Hf2Zr2C3N (R3m) by DFT-LDA -> density of states N(E) averaged over approximately E_F ± 0.2 eV 0.158 states/eV per atom
tetragonal Cs3BrI2 (I4/mmm), (001) in-plane biaxial strain of -1.5% by B3LYP -> calculated smallest valence-to-conduction band gap at the same k-point 5.388 eV
orthorhombic Si2CN4 (Aea2), (001) in-plane biaxial strain of -2.4% by DFT (PBEsol) -> cell volume per atom 12.8 Å^3/atom
Hf2ZrTiS8, nanosheet by DFT (PBEsol) -> VBM depth below vacuum 6.16 eV
Ta2C (Pbcn) by DFT (PBEsol) -> cell volume per atom 13.6 Å^3/atom; vs experiment: Ta2C (P-3m1): volume 13.77 Å³/atom (293 K, diffraction)
Fe3NiB2 (Cmcm), -2% biaxial strain in the (001) plane by PET-OMat-S (machine-learned potential) -> cell volume per atom 8.8 Å^3/atom
rhombohedral Ge2Bi2Te5 (R3m) by rev-vdW-DF2 -> lattice constant a 4.284 Å, cell parameter along the c axis 54.07 Å, volumetric mass density 6.963 g/cm^3, mean nearest-neighbour distance 2.982 Å, shortest Ge–X distance (X in the first shell) 2.838 Å, longest Ge bond length in the first coordination shell 2.847 Å; vs experiment: Ge2Bi2Te5 (trigonal, P-3m1): density 7.28 g/cm³ (87 K, from X-ray cell)
rhombohedral In3ScO6 (R3) by MACE-MPA-0 (machine-learned potential) -> C44 63.55 GPa, Voigt-Reuss-Hill Poisson ratio ν_VRH 0.318, longitudinal sound speed in the polycrystalline material 6.239 km/s, transverse elastic wave velocity in the polycrystal 3.224 km/s, Θ_D (elastic) 457.9 K
In2NSe (R-3m) by r2SCAN meta-GGA -> density of states N(E) averaged over approximately E_F ± 0.2 eV 0.242 states/eV per atom, ⟨v_F⟩ 9.619 10⁵ m/s
monoclinic TiSi2O6 (C2) by LAK -> harmonic mean of the directional hole effective masses 2.780 m_e
GeSiO4 (Cmmm), +1% biaxial strain in the (001) plane by DFT (PBEsol) -> longest Si bond length in the first coordination shell 1.822 Å, strain perpendicular to the (001) plane -0.548 %
rhombohedral PbGe (R-3m) by r2SCAN meta-GGA -> density of states N(E) averaged over approximately E_F ± 0.2 eV 0.437 states/eV per atom, ⟨v_F⟩ 10.14 10⁵ m/s
Sn4AsF4Cl (Cm), +2% biaxial strain in the (010) plane by HSE06@PBE -> calculated smallest valence-to-conduction band gap at the same k-point 1.141 eV
monoclinic HgZn7Se4S4 (Pm), (001) in-plane biaxial strain of +1% by DFT (PBE) -> lattice constant a 6.997 Å, unit cell dimension b 4.032 Å, cell parameter along the c axis 13.03 Å, volumetric mass density 4.979 g/cm^3, mean nearest-neighbour distance 2.415 Å, shortest Se–X distance (X in the first shell) 2.474 Å
rhombohedral ordered AlP0.5As0.5 (R3m), keeping the Ga2PAs lattice by DFT (PBE) -> lowest zone-centre optic mode frequency (negative when imaginary) 93.47 cm⁻¹
monoclinic W2V2S5Te3 (Cm), (100) in-plane biaxial strain of +1.2% by PBE+D3(BJ) -> cell volume per atom 19.6 Å^3/atom
Ta3Nb3C4 (P3m1) by DFT-LDA -> formation energy per atom -0.40 eV atom⁻¹
MgLiSn (F-43m) by PET-OMat-S (machine-learned potential) -> bulk modulus B_0 43 GPa
W2CSi (R-3m), at 3 GPa by r2SCAN meta-GGA -> cell volume per atom 12.5 Å^3/atom
Sn2GeMgO4, nanosheet, +1.6% uniaxial strain along the shortest lattice vector by r²SCAN+rVV10 (remark: doubtful) -> VBM depth below vacuum 4.82 eV
Ba2OI2 (Ibam) by HSE06@PBE -> calculated band gap E_g 4.31 eV
triclinic La4LuSc3O12 (P-1), applied [010]–[100] shear of +4.5% by r2SCAN meta-GGA -> conduction-band effective mass 1.47 m_e
P-gold monobromide by PBE+D3(BJ) -> lattice constant a 4.206 Å, cell parameter along the c axis 12.34 Å, volumetric mass density 8.423 g/cm^3, mean nearest-neighbour distance 2.485 Å, shortest Au–X distance (X in the first shell) 2.485 Å, longest Au bond length in the first coordination shell 2.485 Å; vs experiment: a = 4.296, c = 12.146 Å (diffraction); AuBr (phase not stated): density 7.9 g/cm³
tetragonal SrCoNO2 (P4/mmm), +2.4% [110] uniaxial strain, lateral dimensions fixed by DFT (PBEsol) -> calculated band gap E_g 0.00 eV